{"compound": "NbSrPSe₂", "space_group": "P4/mmm", "method": "SevenNet-l3i5 (machine-learned potential)", "volume per atom [Å^3/atom]": 25.8}
{"compound": "Ga₃InBAs₅", "space_group": "R3m", "system": "pressure: 4 GPa", "method": "PBEsol", "volume per atom [Å^3/atom]": 20.8}
{"compound": "C6H5IN2", "space_group": "P-1", "method": "PET-MAD-S 1.6+D3(BJ) (machine-learned potential)", "volume per atom [Å^3/atom]": 12.9}
{"compound": "InIrY", "space_group": "C2/m", "method": "PBEsol", "volume per atom [Å^3/atom]": 21.6}
{"compound": "Co3Cu3Al2", "space_group": "Amm2", "method": "PET-OMat-S (machine-learned potential)", "volume per atom [Å^3/atom]": 11.8}
{"compound": "CaIn2Bi", "space_group": "P4/mmm", "method": "PET-MAD-S 1.6 (machine-learned potential)", "volume per atom [Å^3/atom]": 28.0}
{"compound": "Zn₇HgS₆Se₂", "space_group": "P3m1", "method": "r2SCAN", "volume per atom [Å^3/atom]": 21.1}
{"compound": "C6H4F8N2O6", "space_group": "P-1", "system": "+1.6% biaxial strain in the (100) plane", "experimental value": "unstrained C6H4F8N2O6 (P-1): volume 11.69 Å³/atom (293 K, diffraction)", "method": "HSE06+D3", "volume per atom [Å^3/atom]": 11.0}